Calculated properties

With DFT (PBEsol), we obtain for InGa₄P₂Bi₃ (R3m) a theoretical density of 6.448 g/cm³, a mean NN distance of 2.527 Å, a unit-cell parameter a of 4.279 Å, a lattice parameter c of 52.76 Å and a ⟨d⟩ from the Bi site to its 4 NNs of 2.706 Å.
With PBE+U, we obtain for CrVMoO7 (P-1) a unit-cell parameter a of 5.624 Å, a length of lattice vector b of 6.752 Å and a lattice parameter c of 8.001 Å. Experiment gives CrVMoO7 (P-1) a = 5.531, b = 6.585, c = 7.864 Å (high-resolution X-ray powder diffraction, on the paper's own axes).
With optB88-vdW, we obtain for rocksalt HgTe (started as P3121) (remark: doubtful: the cell's symmetry or starting geometry may have kept it from a lower structure) a DOS within ~0.4 eV of EF of 0.516 states/eV per atom.
With GW (G0W0@PBE), we obtain for strontiofluorite (SrF₂) a theoretical direct band gap of 10.31 eV.
Calculations on ordered MgSn₀.₅Si₀.₅N₂ (I4̄) (+2% biaxial strain in the (001) plane) with PBE+D3 yield a hole eff. mass (directional harmonic avg.) of 1.000 m₀.
With non-SCC DFTB+LJ (tight binding), we obtain for hexagonal BN (+2% biaxial strain in the (0001) plane) an effective mass of electrons of 0.62 m₀.
Calculations on a 2D form of ordered SnSSe₀.₅Te₀.₅ with hybrid DFT (HSE06) (remark: doubtful: the step to a band edge, which was taken from another method's bands, may not hold here) yield a theoretical band gap Eg of 0.18 eV.
With r²SCAN+D3(BJ), we obtain for SrMg (Pm-3m) a DOS within ~0.2 eV of EF of 0.870 states/eV per atom and a Fermi-surface average of vF of 5.225 10⁵ m/s.